First-principles data

Within DFT-PBEsol, WGe2 (tungsten digermanide) (P6222, no. 180) (using the CrGe2 cell parameters) (remark: without LO-TO splitting) is found to have an ω_max(Γ) of 297 1/cm.

Within hybrid DFT (HSE06), Rb2PdF6 (P-3m1, no. 164) (remark: without LO-TO splitting) is found to have an ω_max(Γ) of 592 1/cm.

Within DFT-PBEsol, Fr2CdTe2 (Ibam, no. 72) (remark: without LO-TO splitting) is found to have an ω_max(Γ) of 154 1/cm.

SrLi6F8 (R-3) was studied in DFT (r2SCAN) (remark: without LO-TO splitting), where its ω_max(Γ) equals 565 1/cm.

SrFe2Sb2 (P-3m1, no. 164) was studied in DFT (r2SCAN) (remark: doubtful; without LO-TO splitting), where its ω_max(Γ) equals 241 1/cm.

ordered Sr2Si0.5Ge0.5O4 (F222, no. 22) (applied [100]–[001] shear of +2.25%) was studied in B3LYP (remark: without LO-TO splitting), where its ω_max(Γ) equals 869 1/cm.

Within MACE-MPA-0 (machine-learned potential), MgAl3O (Pm-3m, no. 221) (remark: without LO-TO splitting) is found to have an ω_max(Γ) of 298 1/cm.

Within DFT-PBEsol, Si2CGe (P-4m2, no. 115) (-0.5% strain applied along the [100] axis) (remark: without LO-TO splitting) is found to have an ω_max(Γ) of 633 1/cm.

Within DFT (r2SCAN), Cu3Au-type HfPt3 (-2.25% (001) biaxial strain) (remark: without LO-TO splitting) is found to have an ω_max(Γ) of 181 1/cm.

Within PET-OMat-S (machine-learned potential), LuInV2O8 (I-4, no. 82) (remark: without LO-TO splitting) is found to have an ω_max(Γ) of 792 1/cm.

Within DFT (r2SCAN), hcp gold (P63/mmc, no. 194) (remark: without LO-TO splitting) is found to have an ω_max(Γ) of 134 1/cm.

Within r²SCAN+D4, Be4Se3O (P-43m, no. 215) (remark: without LO-TO splitting) is found to have an ω_max(Γ) of 661 1/cm.

Within PET-MAD-S 1.6 (machine-learned potential), ordered Cd0.25Zn0.75Se0.75Te0.25 (R3m, no. 160) (remark: without LO-TO splitting) is found to have an ω_max(Γ) of 200 1/cm.

RbKF2 (Fm-3m) was studied in hybrid DFT (HSE06) (remark: without LO-TO splitting), where its ω_max(Γ) equals 187 1/cm.

RuAl2 (I4/mmm) (+0.75% uniaxial strain along [001]) was studied in N12 (remark: without LO-TO splitting), where its ω_max(Γ) equals 442 1/cm.

Experiment gives unstrained V2O5 (Pmmn) a highest zone-centre phonon of 992 cm⁻¹ (Raman spectroscopy). Within DFT-PBEsol, α-divanadium pentoxide (+0.5% (001) biaxial strain) (remark: without LO-TO splitting) is found to have an ω_max(Γ) of 1025 1/cm.

Within DFT-PBEsol, SrB2SiS6 (P1, no. 1) (using the BaB2SiS6 cell parameters) (remark: without LO-TO splitting) is found to have an ω_max(Γ) of 699 1/cm.

Within DFT-PBEsol, Sr4ZrPb3O12 (P-1, no. 2) (-1.6% (010) biaxial strain) (remark: without LO-TO splitting) is found to have an ω_max(Γ) of 686 1/cm.

LaYO2 (R-3m, no. 166) was studied in DFT (r2SCAN) (remark: without LO-TO splitting), where its ω_max(Γ) equals 567 1/cm.

Within DFT-PBEsol, Hg3Sn2Se2Te3 (R3m, no. 160) (remark: without LO-TO splitting) is found to have an ω_max(Γ) of 149 1/cm.

ZrHf2SSe5 (P3m1) (at 1 GPa) was studied in rVV10 (remark: without LO-TO splitting), where its ω_max(Γ) equals 305 1/cm.

LiTiZnGa (Pmmm) was studied in DFT-PBEsol (remark: without LO-TO splitting), where its ω_max(Γ) equals 395 1/cm.

ordered Ba0.5Sr0.5ZnSi (P-3m1, no. 164) was studied in DFT-PBEsol (remark: without LO-TO splitting), where its ω_max(Γ) equals 280 1/cm.

Within rVV10, Mo2S2SeTe (Cm) (+2% biaxial strain in the (100) plane) (remark: without LO-TO splitting) is found to have an ω_max(Γ) of 393 1/cm.